Formula  Space group  System  Method  Result  experiment
Au5Ta  #12  -  LDA  density of states within about 0.2 eV of the Fermi level 0.397 states/eV per atom  -
BiIn3S2Te4  #160  -  r2SCAN+D3(BJ)-ATM+SOC  density of states within about 0.2 eV of the Fermi level 0.130 states/eV per atom  -
RuAg  Pmma  -  HSE06  density of states within about 0.2 eV of the Fermi level 0.450 states/eV per atom; mean Fermi velocity 5.508 10⁵ m/s  -
CaAg2La  Fm-3m  on the lattice of CaMg2La  r2SCAN  density of states within about 0.2 eV of the Fermi level 0.886 states/eV per atom; mean Fermi velocity 4.234 10⁵ m/s  -
FeAl  Pm-3m  -  r2SCAN  density of states within about 0.2 eV of the Fermi level 1.054 states/eV per atom; mean Fermi velocity 3.113 10⁵ m/s; spin polarisation near the Fermi level -82.50 %; largest spin moment on one atom 0.885 μB  ordered moment 0 μB (for Fe)
Nb2RhV  #123  biaxially strained by +3% in the (001) plane  WC  density of states within about 0.2 eV of the Fermi level 0.941 states/eV per atom; mean Fermi velocity 2.954 10⁵ m/s; energy relative to the unstrained cell 24.87 meV/atom; mean in-plane stress, positive in tension 8.463 GPa  -
HfNiZn  #107  -  r2SCAN+rVV10  density of states within about 0.2 eV of the Fermi level 0.556 states/eV per atom; mean Fermi velocity 2.437 10⁵ m/s; Drude plasma energy (mean over directions) 2.573 eV; Drude plasma energy (in the basal plane) 2.678 eV; Drude plasma energy (along c) 2.350 eV; resistivity times mean free path, ρλ (mean over directions) 21.26 10⁻¹⁶ Ω m²  -
Cu4IrPd3  #123  lattice parameters set to IrPd3Zn4 values  r2SCAN  density of states within about 0.2 eV of the Fermi level 1.178 states/eV per atom  -
CNNbW  #51  -  r2SCAN+rVV10  density of states within about 0.2 eV of the Fermi level 0.201 states/eV per atom  -
IrRu2  #139  -  r2SCAN  density of states within about 0.2 eV of the Fermi level 0.915 states/eV per atom; mean Fermi velocity 6.007 10⁵ m/s; Drude plasma energy (mean over directions) 9.322 eV; Drude plasma energy (in the basal plane) 9.614 eV; Drude plasma energy (along c) 8.709 eV; resistivity times mean free path, ρλ (mean over directions) 4.503 10⁻¹⁶ Ω m²  -
GeIn2S5Sn  #160  -  vdW-DF3-opt1  density of states within about 0.2 eV of the Fermi level 0.211 states/eV per atom  -
CN3Nb2W2  #156  -  optPBE-vdW  density of states within about 0.2 eV of the Fermi level 0.265 states/eV per atom  -